DFT results

r2SCAN meta-GGA run on CsAu3P6 (P2/m) finished: volume = 24.7 Å³ per atom
r2SCAN meta-GGA run on Th6Au3Sn (P6_3mc, No. 186) finished: D_calc = 12.23 g/cm³, cohesive energy = 5.29 eV/atom
PBEsol against the same structure run on HfNiGe (Pnma), compare: structure finished: E − E_ref (PBEsol, ref: lower-energy structure in the trial report) = -14 meV/atom
r2SCAN+U run on CoFeF6 (P-1, No. 2) finished: formation energy = -2.38 eV/atom
r2SCAN+rVV10 run on Ba2H2Te (I4/mmm, No. 139) finished: D_calc = 5.08 g/cm³, energy relative to the most stable decomposition products = -8 meV/atom, cohesive energy = 3.58 eV/atom
r2SCAN meta-GGA run on Th2Ni3S2 (R-3m, No. 166) finished: volume = 20.6 Å³ per atom
DFT (PBE) run on BaMgSi (P4/nmm, No. 129), (0 0 1) slab finished: E_vac − EF = 1.70 eV
HSE06 hybrid DFT run on Tl3LuV2O8 (P-3m1, No. 164) finished: computed direct band gap = 4.14 eV
HSEsol run on CsTlWO4 (Pnma, No. 62) finished: computed direct band gap = 5.11 eV, computed band gap in the presence of spin-orbit coupling = 4.83 eV, D_calc = 6.40 g/cm³, energy relative to the most stable decomposition products = 2 meV/atom
r2SCAN meta-GGA run on NbCo2Pt (I-4m2, No. 119) finished: maximum on-site magnetic moment = 1.66 Bohr magnetons, magnetisation μ0M = 0.49 T, magnitude of the spin polarisation P at the Fermi energy = 29 %, E(lowest non-FM order) − E(FM) = 30 meV per magnetic atom
r2SCAN+rVV10 run on KCuTe (P6_3/mmc, No. 194) finished: shear modulus G = 23 GPa, elastic modulus = 56 GPa
r2SCAN meta-GGA run on OsSbTe (P2_1/c, No. 14) finished: volume = 22.6 Å³ per atom
r2SCAN+rVV10 run on Co4Te3Se (Pmm2, No. 25) finished: maximum on-site magnetic moment = 1.55 Bohr magnetons, magnetisation μ0M = 0.00 T, magnitude of the spin polarisation P at the Fermi energy = 0.0 %, E(lowest non-FM order) − E(FM) = -14 meV per magnetic atom
r2SCAN meta-GGA run on BaSb (C2/m, No. 12) finished: net magnetic moment μ = 0.00 μB/atom
DFT (PBE) run on AlTi4N3 (P6_3/mmc, No. 194) finished: bulk elastic modulus = 198 GPa [measured: bulk modulus 216 GPa (powder, synchrotron X-ray diffraction in a diamond anvil cell to 55 GPa)]
HSE06 hybrid DFT run on RhSi3P3 (Cm, No. 8) finished: computed band gap = 1.54 eV